Simulation summary

[DFT-r2SCAN] MoP2 (Cmc21): calculated band gap = 0.0 eV [experimental value: band gap = 0 eV (orthorhombic Cmc21, metallic, no gap)]
[r2SCAN+rVV10] MoSnTe4 (P3m1): average volume per atom = 29 Å^3/atom
[DFT-PBEsol] Nb2Si3C5 (R3m): density of states N(E) averaged over approximately E_F ± 0.2 eV = 0.377 states/eV per atom
[SevenNet-l3i5 (machine-learned potential)] Ga3P2N (Cc), uniaxial [010] strain of -2.4%, laterally clamped: strain energy = 4.498 meV per atom, longitudinal stress in uniaxial tension (+) or compression (−) = -3.495 GPa
[rev-vdW-DF2] Pt3SSe5 (P3m1), -0.5% [11-20] uniaxial strain: density of states N(E) averaged over approximately E_F ± 0.2 eV = 0.163 states/eV per atom, strain energy = 0.164 meV per atom, longitudinal stress in uniaxial tension (+) or compression (−) = -0.595 GPa
[SevenNet-0 (machine-learned potential)] GeS, ultrathin sheet, uniaxially strained by +1.5% along a shortest lattice vector: lowest optical phonon frequency at Γ (imaginary shown as negative) = 59.21 cm^-1
[DFT-PBEsol] orthorhombic ZnSb (Pbca), uniaxial [100] strain of +2%, laterally clamped: strain energy = 2.729 meV per atom, longitudinal stress in uniaxial tension (+) or compression (−) = 1.789 GPa
[DFT-r2SCAN] ZrTiN2 (R-3m) (remark: doubtful: it includes the strain energy of another functional's geometry): ΔH_f = -1.9 eV per atom
[rev-vdW-DF2] Mo2SeS3 (P3m1), (0001) biaxial strain, ε = +1.6%: electron effective mass = 0.62 mₑ
[DFT-r2SCAN] AgIn (C2/m), -1.5% biaxial strain in the (001) plane (remark: doubtful): strain energy = 2.825 meV per atom
[DFT-PBEsol] HfCoGa5 (P4/mmm): density of states N(E) averaged over approximately E_F ± 0.2 eV = 0.372 states/eV per atom
[DFT-PBEsol] PdSe (P42/m): density of states N(E) averaged over approximately E_F ± 0.4 eV = 0.221 states/eV per atom
[PBE+D3(BJ)] TaReS3Se (P3m1): crystallographic density D_x = 8.133 g/cm3, nearest-neighbor distance averaged over all atoms = 2.447 Å, length of lattice vector a = 3.289 Å, unit-cell parameter c = 23.64 Å, ⟨d⟩ from the Ta site to its 6 NNs = 2.489 Å
[DFT-r2SCAN] InGaS3 (C2/m) (remark: doubtful): directionally averaged hole effective mass (harmonic mean) = 1.022 mₑ
[WC] Co4B3 (C2/c): density of states N(E) averaged over approximately E_F ± 0.4 eV = 0.912 states/eV per atom
[PET-OMat-S (machine-learned potential)] ScInAl2N4 (Ama2): S-wave velocity of the polycrystalline material = 4.139 km s⁻¹, θ_D^el = 586.8 K
[Tersoff (force field)] 4H-Ge, (10-10) biaxial strain, ε = +2.25%: average volume per atom = 23 Å^3/atom [experimental value: unstrained Ge (Fd-3m): volume = 22.63 Å³/atom (298 K, diffraction)]
[DFT-PBEsol] Pd2SeTe, ultrathin sheet, same cell size and shape as Ni2SeTe: nearest-neighbor distance averaged over all atoms = 2.499 Å, separation of the outermost nuclei along the surface normal = 4.162 Å, ⟨d⟩ from the Pd site to its 7 NNs = 2.654 Å
[WC] TiCoNi2Al2 (P3m1), (0001) biaxial strain, ε = +3%: average volume per atom = 13 Å^3/atom
[DFT-PBEsol] Ti2Nb2CN3 (Pmmm), -1% uniaxial strain along [010]: longest C bond length in the first coordination shell = 2.137 Å, mean strain normal to the load axis = 0.174 %
[DFT-PBEsol] Hf2ZrCN2 (P-3m1), +3% [0001] uniaxial strain: density of states N(E) averaged over approximately E_F ± 0.2 eV = 0.265 states/eV per atom, strain energy = 12.59 meV per atom, longitudinal stress in uniaxial tension (+) or compression (−) = 11.44 GPa
[DFT-r2SCAN] Y2O2Se (I4/mmm) (remark: doubtful: it includes the strain energy of another functional's geometry): ΔH_f = -3.4 eV per atom
[DFT-PBEsol] La2FeGaO6 (P4/mmm): density of states N(E) averaged over approximately E_F ± 0.2 eV = 0.293 states/eV per atom, spin polarisation of the electronic states near the Fermi level = -65.14 %
[rev-vdW-DF2] Z phase (NbCrN), (001) biaxial strain, ε = -1%: average volume per atom = 11 Å^3/atom [experimental value: unstrained NbCrN (P4/nmm): volume = 11.36 Å³/atom (diffraction)]
[SevenNet-l3i5+D3(BJ) (machine-learned potential)] Ga2SeS, sheet: lowest optical phonon frequency at Γ (imaginary shown as negative) = 49.27 cm^-1
[DFT-PBE] BaHfSb2 (I4/mmm): density of states N(E) averaged over approximately E_F ± 0.2 eV = 0.754 states/eV per atom
[Stillinger-Weber (force field)] Cd3HgSe4 (P3m1): lowest optical phonon frequency at Γ (imaginary shown as negative) = 40.79 cm^-1
[DFT-PBEsol] Pb3Ge2Te5 (R-3m), (10-10) biaxial strain, ε = -2%: out-of-plane strain normal to (10-10) = 1.681 %
[DFT (LDA)] SnGeSi3 (R3m): ΔH_f = 0.1 eV per atom
[MACE-MPA-0 (machine-learned potential)] ScZnInO4 (R3m): average volume per atom = 13 Å^3/atom
[MACE-MPA-0+D3(BJ) (machine-learned potential)] GaB3N2P2 (Imm2), -0.8% biaxial strain in the (010) plane (remark: doubtful: it relaxed to a cell whose proportions differ from the given one's by over 8%; without LO-TO splitting): top zone-centre optical mode = 1120 cm^-1
[DFT-PBE] LaGaO3 (Imma) (remark: doubtful: it includes the strain energy of another functional's geometry): structural energy difference relative to the R-3c form = -0.67 meV per atom